{"compound": "HfSeTe", "space_group": "C2/m, no. 12", "method": "SCAN+rVV10", "atomic volume [Å^3/atom]": 28.1}
{"compound": "CdIn₂Se₂Te₂", "space_group": "C2, no. 5", "method": "DFT-HSE06", "atomic volume [Å^3/atom]": 33.1}
{"compound": "CaCu₂Mg₂", "space_group": "I4/mmm, no. 139", "method": "DFT-HSE06", "atomic volume [Å^3/atom]": 21.2}
{"compound": "AgF₂K", "space_group": "P6₃/mmc, no. 194", "method": "r2SCAN+D3(BJ)", "atomic volume [Å^3/atom]": 16.1}
{"compound": "GeSi₃", "space_group": "P-4m2, no. 115", "system": "6 GPa", "method": "DFT-PBEsol", "atomic volume [Å^3/atom]": 19.6}
{"compound": "FeRuIr6", "space_group": "Cmmm", "method": "mBEEF", "remark": "not the ground state; doubtful", "atomic volume [Å^3/atom]": 13.4}
{"compound": "Al₂As₆BGa₃", "space_group": "P3m1, no. 156", "system": "-0.8% biaxial strain parallel to (0001)", "method": "DFT-r2SCAN", "atomic volume [Å^3/atom]": 21.1}
{"compound": "palladium silicide", "space_group": "Fm-3m, no. 225", "method": "optB86b-vdW", "atomic volume [Å^3/atom]": 15.4, "measured": "Pd2Si (P-62m): volume = 13.94 Å³/atom (diffraction)"}
{"compound": "Cd₆SeTe₅", "space_group": "Cm, no. 8", "system": "+2.25% biaxial strain parallel to (010)", "method": "bond-order (force field)", "atomic volume [Å^3/atom]": 33.7}
{"compound": "HfO₆Sn₂", "space_group": "P-31m, no. 162", "system": "uniaxially strained by +2.4% along [0001]", "method": "DFT-HSE06", "atomic volume [Å^3/atom]": 12.2}
{"compound": "LiPtScSn", "space_group": "F-43m, no. 216", "system": "+2% biaxial strain parallel to (001)", "method": "MACE-MPA-0 (machine-learned potential)", "atomic volume [Å^3/atom]": 17.5}
{"compound": "BPt₂", "space_group": "P6₃/mmc, no. 194", "system": "+0.75% biaxial strain parallel to (0001)", "method": "r2SCAN+SOC", "atomic volume [Å^3/atom]": 12.9}
{"compound": "As₂Nb₅P₃", "space_group": "P-6m2, no. 187", "method": "DFT (LDA)", "atomic volume [Å^3/atom]": 16.1}
{"compound": "SrMg2Ti2O7", "space_group": "Imm2", "system": "-3% uniaxial strain along [100]", "method": "DFT-PBEsol", "atomic volume [Å^3/atom]": 11.0}
{"compound": "HfNSc", "space_group": "P-6m2, no. 187", "method": "DFT-r2SCAN", "atomic volume [Å^3/atom]": 15.4}
{"compound": "Au₂CuGeSr", "space_group": "Imm2, no. 44", "method": "PET-MAD-S 1.6 (machine-learned potential)", "atomic volume [Å^3/atom]": 20.9}
{"compound": "CGeSi", "space_group": "Imm2, no. 44", "system": "uniaxially strained by +1.5% along [100]", "method": "DFT-PBEsol", "atomic volume [Å^3/atom]": 14.2}
{"compound": "Al₃Hf₂Ru", "space_group": "R-3m, no. 166", "method": "DFT (LDA)", "atomic volume [Å^3/atom]": 16.1}
{"compound": "magnesium orthogermanate", "space_group": "Cmc2₁, no. 36", "system": "5 GPa", "method": "DFT-HSE06", "atomic volume [Å^3/atom]": 9.1, "measured": "Mg2GeO4 (Fd-3m) at ambient pressure: volume = 10.01 Å³/atom (diffraction)"}
{"compound": "CaCuZnAl", "space_group": "R3m", "method": "DFT (LDA)", "atomic volume [Å^3/atom]": 18.8}
{"compound": "CN", "space_group": "Pnnm, no. 58", "method": "MACE-MPA-0 (machine-learned potential)", "atomic volume [Å^3/atom]": 6.3}
{"compound": "FeGa", "space_group": "Pm-3m, no. 221", "method": "DFT-r2SCAN", "atomic volume [Å^3/atom]": 12.7, "measured": "FeGa (R-3m): volume = 13.33 Å³/atom (diffraction)"}
{"compound": "BGaNP", "space_group": "P3m1, no. 156", "method": "LAK", "atomic volume [Å^3/atom]": 12.1}
{"compound": "Mg2ZnO3", "space_group": "P-6m2", "system": "-1% biaxial strain in the (0001) plane", "method": "PET-OMAD-S (machine-learned potential)", "atomic volume [Å^3/atom]": 11.0}